Simulation summary

HfMoN2 (space group P3m1)
functional: AM05
cell volume per atom: 11 Å3/atom

ilmenite-type MgGeO₃ (space group R3̄)
functional: PBE+rVV10L
calculated E_gap: 3.6 eV
experiment: MgGeO3 (Pbca): optical gap 5.68 eV (polycrystal, 295 K, diffuse reflectance)

GaInZr₂N₄ (space group Cmmm)
functional: PET-OMat-S (machine-learned potential)
cell volume per atom: 12 Å3/atom

Zr₂N₂O (space group Cc)
functional: r2SCAN meta-GGA
E_f: -2.4 eV per atom

Al₄AsN₃ (space group P4̄3m)
functional: AM05
remark: doubtful: it includes the strain energy of another functional's geometry
E_f: -0.7 eV per atom

WMoS₄ (space group P6̄m2), +2.4% biaxial strain in the (0001) plane
functional: vdW-DF
calculated E_gap: 0.5 eV
experiment: unstrained WMoS4 (alloy, P63/mmc): band gap 1.4 eV (photoluminescence at ambient conditions)

TiNi2AuZn2 (space group P4mm)
functional: r2SCAN+SOC
average DOS within approximately ±0.2 eV of the Fermi level: 0.696 states/eV per atom

Ti₃Pt₃GeSi₂ (space group P6̄2m), -1% biaxial strain in the (0001) plane
functional: PET-OMat-S (machine-learned potential)
cell volume per atom: 15 Å3/atom

hexagonal Na₃Bi (space group P6₃/mmc)
functional: PBE0
calculated smallest direct gap: 0.860 eV
experiment: Na3Bi (6-layer polytype, P63/mmc): band gap 0.07 eV (film, 3 layers, 4.5 K, scanning tunnelling spectroscopy)

Ag₃Zn₃SnGe (space group Pm)
functional: DFT (PBE)
average DOS within approximately ±0.2 eV of the Fermi level: 0.283 states/eV per atom

LiCuAsCl (space group Pmmn), on the lattice of LiAgAsCl
functional: DFT (PBEsol)
average DOS within approximately ±0.2 eV of the Fermi level: 0.256 states/eV per atom

Nb₂Co₂CuAg (space group Pmma), +3% shear strain between [100] and [010]
functional: r2SCAN+rVV10
calculated E_gap: 0.0 eV

Sn4S2SeTe (space group Pm)
functional: rev-vdW-DF2
cell volume per atom: 27 Å3/atom

MgAgN (space group Pnma), +1.6% uniaxial strain along [100]
functional: DFT (PBEsol)
d_max from Mg to its first coordination shell: 2.242 Å
mean ε_trans: -0.645 %

RhPt₂Pd₂Au₃ (space group P2/m)
functional: DFT-LDA
remark: doubtful
largest atomic spin magnetic moment: 0.000 μ_B

TlBiI4 (space group Cmmm)
functional: DFT (PBE)
harmonic average of the effective mass of holes over crystal directions: 0.419 m0